- Ti3Al (I4/mmm): r2SCAN meta-GGA volume 16.8 Å³/atom [experimental value: Ti3Al (P63/mmc): volume = 16.72 Å³/atom (300 K, diffraction)]
- Y5Ag2Sb2 (Cmce): r²SCAN+rVV10 volume 27.1 Å³/atom
- MgAlSbTe (P3m1): r²SCAN+rVV10 volume 31.2 Å³/atom
- YMg7 (Cmcm): r2SCAN meta-GGA volume 24.0 Å³/atom
- RbY5Te14 (C2/c): r²SCAN+rVV10 volume 32.6 Å³/atom
- V5W4S (Amm2): GGA-PBEsol volume 14.0 Å³/atom
- CaLaRh2Al4 (P21/m): GGA-PBEsol volume 19.5 Å³/atom
- K2NiTe2 (Immm): r²SCAN+rVV10 volume 30.5 Å³/atom
- CuFe5O9 (P-1): r²SCAN+U volume 10.0 Å³/atom
- SiSe2 (I41/acd): r2SCAN meta-GGA volume 27.9 Å³/atom [experimental value: SiSe2 (Ibam): volume = 28.25 Å³/atom (diffraction)]
- CuBe2P2N5 (C2221): r2SCAN meta-GGA volume 8.5 Å³/atom
- SrPd2As2 (I4/mmm): r2SCAN meta-GGA volume 20.0 Å³/atom
- NaIn5Se8 (F-43m): r²SCAN+rVV10 volume 26.8 Å³/atom
- Zn3RuW4O16 (P2/c): r²SCAN+U volume 11.0 Å³/atom
- K3(SH)2(SeH) (P-1): r2SCAN meta-GGA volume 24.1 Å³/atom
- Dy6Ni16Al7 (Fm-3m): r2SCAN meta-GGA volume 14.7 Å³/atom
- Ti3O (Pmma): r2SCAN meta-GGA volume 13.4 Å³/atom [experimental value: Ti3O (P-31c): volume = 13.72 Å³/atom (diffraction)]
- Sr7Sc16TeSe32 (C2/m): HSEsol volume 26.5 Å³/atom
- Sr16AgZr7O32 (P-1): r²SCAN0 volume 15.1 Å³/atom
- Mn2InN (I4/mmm): r2SCAN meta-GGA volume 14.5 Å³/atom
- Ba2CaCu2Si2 (R-3m): r²SCAN+rVV10 volume 28.3 Å³/atom
- Tl2Sr11Zn23O36 (Pm): HSE06 hybrid DFT volume 12.6 Å³/atom
- ZnInO(PO4) (P212121): r²SCAN+rVV10 volume 11.9 Å³/atom
- MnP-type RhSb: r2SCAN meta-GGA volume 18.7 Å³/atom [experimental value: volume = 18.23 Å³/atom (diffraction)]
- (H3O)HgF3 (R3c): r²SCAN+rVV10 volume 9.5 Å³/atom
- Zr2BN (P63/mmc): r2SCAN meta-GGA volume 13.0 Å³/atom
- CrOs2Ir4 (P63/mmc): r2SCAN meta-GGA volume 14.0 Å³/atom
- Hf2GeAs3 (P-4m2): r2SCAN meta-GGA volume 18.6 Å³/atom
- beta-TeO3: HSE06 hybrid DFT volume 11.5 Å³/atom [experimental value: volume = 11.35 Å³/atom (diffraction)]
- Tl2Sc6Sb3Te6 (P-31m): r2SCAN meta-GGA volume 30.8 Å³/atom
- La4Pt2ThTe8 (I-4): r²SCAN+rVV10 volume 31.1 Å³/atom
- Bi2IrO6 (P42/mnm): r2SCAN meta-GGA volume 14.1 Å³/atom